First-principles data

Task: estimate the PBE result for CuAu-ordered InGaSb2 [P-4m2] (1 + 1 superlattice) (remark: doubtful).
Answer: elastic-constant Debye temperature TD 202.2 K

Q: What does PBE give for hcp Pd [P63/mmc]?
A: The cell volume per atom is 15.4 A^3/atom.
As measured, Pd (Fm-3m) has a volume of 14.75 Å³/atom (diffraction).

Q: What does PBE give for a two-dimensional crystal of PtSe2 (double layer, interlayer rotation 180°, Se over a subsurface Se site) (remark: doubtful)?
A: The conduction band minimum below the vacuum level is 4.33 eV.

Task: estimate the HSEsol result for a two-dimensional crystal of InSe (bilayer, parallel stacking, Se above a hollow site).
Answer: theoretical min. direct gap 1.749 eV

Task: estimate the PET-OMAD-S (machine-learned potential) result for Cd4Zn2Se3S3 [Pc] (2 + 2 superlattice).
Answer: isotropic shear modulus μ (Hill approximation) 19.16 GPa and polycrystalline Young's modulus (Hill) 51.80 GPa

Task: estimate the r2SCAN result for a two-dimensional crystal of MoTe2 (bilayer, parallel stacking, Te above a hollow site) (remark: doubtful).
Answer: VBM depth below vacuum 4.94 eV

Task: estimate the PBEsol result for Nb2ScLaO8 [Cm, No. 8] (remark: doubtful).
Answer: mh* (harmonic average over directions) 5.669 m_e

Task: estimate the r2SCAN result for CdMgSi2P4 [I-4, No. 82].
Answer: electron effective mass 0.39 m_e